With PET-OMAD-S (machine-learned potential), we obtain for InGa3Al2N6 in Cm a bulk modulus of 175 GPa.
Calculations on Hf5Zn in P-62m with PET-MAD-S 1.6 (machine-learned potential) yield a bulk modulus of 91 GPa.
Calculations on RhCu4 in I4/mmm with PBEsol yield a bulk modulus of 188 GPa.
Calculations on Ti4Si3Pt in Cmmm with PBEsol (remark: doubtful: it relaxed to a cell whose proportions differ from the given one's by over 8%) yield a bulk modulus of 170 GPa.
Calculations on La2Pd3 in Immm with r2SCAN yield a bulk modulus of 90 GPa.
Calculations on Al5N4P in Imm2 with PBEsol yield a bulk modulus of 162 GPa.
Calculations on MoNi in P21/m with r2SCAN yield a bulk modulus of 258 GPa.
Calculations on Pb3HgSeTe3 in Amm2 with PBEsol yield a bulk modulus of 31 GPa.
Calculations on GaAlNAs in P-4m2 with HSE06 yield a bulk modulus of 115 GPa.
With PBEsol, we obtain for ordered AlAs0.25P0.75 in P3m1 a bulk modulus of 83 GPa.
With HSE06, we obtain for LaLuS2 in P4/mmm a bulk modulus of 95 GPa.
With SevenNet-0 (machine-learned potential), we obtain for SrCrGe in P4/nmm (remark: not the ground state) a bulk modulus of 16 GPa.
Calculations on ScGe2BiSe5 in P3m1 with rVV10 yield a bulk modulus of 33 GPa.
With PET-OMat-S (machine-learned potential), we obtain for SrSi2 in P63/mmc a bulk modulus of 52 GPa. Experimentally, SrSi2 (SrSi2 type, P4332) has a bulk modulus of 50.3 GPa.
With PET-OMAD-S (machine-learned potential), we obtain for Al2B3P4Sb in R3m a bulk modulus of 106 GPa.
With PET-OMAD-S (machine-learned potential), we obtain for delta′-NbN (at a pressure of 5 GPa) a bulk modulus of 316 GPa. As measured, NbN (hexagonal epsilon-NbN, P63/mmc) at ambient pressure has a bulk modulus of 373.3 GPa (ceramic, 300 K, ultrasonic interferometry).